[DFT-r2SCAN] magnesium ruthenium germanide (MgRuGe) in I4mm: heat of formation = -0.33 eV/atom
[DFT-r2SCAN] Ba(ClO2)(IO3) in Cm, no spin: heat of formation = -0.99 eV/atom
[DFT-r2SCAN] TlCuHgSe2 in Pnma: heat of formation = -0.28 eV/atom
[DFT-r2SCAN] Cs2PO3 in C2/m: heat of formation = -2.25 eV/atom
[DFT-PBEsol] intermetallic ZrCdIn2 in P4/mmm: heat of formation = -0.31 eV/atom
[DFT-r2SCAN] rubidium sodium calcium hydride (Rb2Na5CaH4) in P4/mmm: heat of formation = -0.22 eV/atom
[r2SCAN+rVV10] In2(CH3)4(B12H12) in C2/m: heat of formation = -0.16 eV/atom
[r2SCAN+rVV10] rubidium palladium thallium hydride (RbPdTlH2) in P-6m2: heat of formation = -0.20 eV/atom
[DFT-r2SCAN] Ca2V2O7 in C2/m: heat of formation = -3.02 eV/atom [expt.: Ca2V2O7 (P-1): formation enthalpy = -3083 kJ/mol (298 K, Kubaschewski's thermochemical tables)]
[r2SCAN+rVV10] GaSeCl in Pnnm: heat of formation = -1.04 eV/atom
[DFT-r2SCAN] Tm2Cd6Zn in C2/m: heat of formation = -0.26 eV/atom
[r2SCAN+rVV10] yttrium aluminum carbide (YAl3C3) in R3m: heat of formation = -0.42 eV/atom
[r2SCAN+rVV10] cesium tin bromide (Cs3Sn2Br9) in P-3m1: heat of formation = -1.41 eV/atom
[DFT-r2SCAN] ordered Hf0.5Ti0.5N in P63/mmc: heat of formation = -1.88 eV/atom
[DFT-r2SCAN] Be(OH)F in C2: heat of formation = -2.43 eV/atom
[r2SCAN+rVV10] Ag5AsS4Cl2 in Amm2: heat of formation = -0.33 eV/atom